Relaxed structures from a DFT study of InGaZnO4 (R3m) with Pb on 11.1% of the Zn sites (1.4×10²¹ cm⁻³); crystal with Ga and Zn in separate layers, periodic array of neutral dopants, at the undoped r2SCAN lattice

They can include metastable forms, forms that only their symmetry keeps from distorting, and reference structures, such as a clean host or a free molecule. Many lattices were held, and may come from another functional.

A doped cell (9 Ga, 9 In, 36 O, 1 Pb and 8 Zn atoms), relaxed in r2SCAN on the undoped crystal's lattice:
63
Lattice="-4.966 8.6013 0 9.932 0 0 4.966 -0.9557 -8.5883" pbc="T T T"
Zn 4.968 -0.946 -8.572
Zn 9.934 1.905 -8.552
O 8.28 0.929 -8.03
O 11.592 0.934 -8.031
O 4.969 0.979 -8.042
O 9.939 3.844 -8.019
O 1.657 6.674 -8.032
O 8.279 6.673 -8.031
O 4.968 6.809 -7.989
O 3.026 3.68 -7.911
O 6.935 3.667 -7.903
Ga 8.286 0.94 -6.051
Ga 11.585 0.943 -6.051
Ga 4.969 0.958 -6.055
O 9.935 1.892 -6.141
Ga 9.937 3.812 -6.078
O 4.974 4.74 -6.134
Ga 1.67 6.706 -6.073
Ga 8.267 6.707 -6.072
O 3.325 7.645 -6.079
O 6.613 7.647 -6.082
O 0.003 7.657 -6.09
O 3.314 1.865 -6.02
O 6.624 1.86 -6.016
Ga 3.275 3.781 -6.015
Ga 6.67 3.777 -6.013
Ga 4.97 6.689 -6.03
O 1.641 4.804 -5.939
O 8.302 4.806 -5.932
O 0.006 3.712 -4.151
O 1.639 0.961 -4.092
O 4.967 0.995 -4.09
O 8.3 0.96 -4.091
O 3.365 3.8 -4.1
O 6.575 3.799 -4.098
O 4.969 6.662 -4.099
O -1.709 6.773 -4.15
O 1.712 6.769 -4.15
In 1.674 4.778 -3.226
In 8.266 4.778 -3.229
In 0.002 7.692 -3.148
In 3.307 1.907 -3.005
In 6.63 1.906 -3.006
In 9.935 1.905 -3
In 4.969 4.776 -2.984
In 3.32 7.655 -3.036
In 6.617 7.656 -3.034
O 0.001 5.745 -2.36
O 3.318 -0.008 -1.977
O 6.619 -0.009 -1.977
O 1.66 2.909 -1.993
O 8.278 2.909 -1.995
O 3.281 5.73 -2.005
O 6.656 5.73 -2.007
O 9.934 -0.012 -1.949
O 4.968 2.869 -1.94
Pb 0.016 5.598 -0.104
Zn 3.373 5.748 -0.058
Zn 6.572 5.749 -0.059
Zn 3.301 0.012 -0.018
Zn 6.636 0.015 -0.017
Zn 1.698 2.809 -0.037
Zn 8.242 2.814 -0.038
